rhombohedral Br3La (R-3, no. 148) was studied in MACE-MPA-0+D3(BJ) (machine-learned potential), where its V/N equals 39.4 Å3/atom. Experimentally, Br3La (P63/m) has a volume of 30.98 Å³/atom (diffraction).
Within r2SCAN, cubic AsCu3S4 (P-43m, no. 215) (uniaxial [001] strain of +3%) is found to have a V/N of 18.3 Å3/atom. As measured, unstrained AsCu3S4 (Pmn21) has a volume of 18.37 Å³/atom (diffraction).
trigonal Mg2SnY3 (P-3m1, no. 164) ((0001) plane strained biaxially by -2.4%) was studied in SevenNet-0 (machine-learned potential), where its V/N equals 26.7 Å3/atom.
trigonal In3Pd4Y2 (P-3m1, no. 164) was studied in PBEsol, where its V/N equals 19.2 Å3/atom.
tetragonal CaCoGa6 (P4/mmm, no. 123) was studied in r2SCAN, where its V/N equals 17.6 Å3/atom.
orthorhombic AgCu5Ni2 (Pmm2, no. 25) (uniaxial [100] strain of -1%) was studied in HISS, where its V/N equals 12.2 Å3/atom.
trigonal Fe6N2Si (P-31m, no. 162) (at 15 GPa) was studied in r2SCAN (remark: doubtful), where its V/N equals 10.3 Å3/atom.
Within HSE06, NbPd7 (Fm-3m) (at 3 GPa) is found to have a V/N of 14.8 Å3/atom.
Within r2SCAN, orthorhombic Bi3GaSnZn (Imm2, no. 44) is found to have a V/N of 33.9 Å3/atom.
tetragonal As2B4NP (P-4m2, no. 115) was studied in PBEsol, where its V/N equals 11.0 Å3/atom.
Within PET-OMat-S (machine-learned potential), orthorhombic NbRuSc (Pmmm, no. 47) is found to have a V/N of 17.5 Å3/atom.
Ba3BiAs4 (Immm) (+2.25% uniaxial strain along [001]) was studied in HSE06, where its V/N equals 34.0 Å3/atom.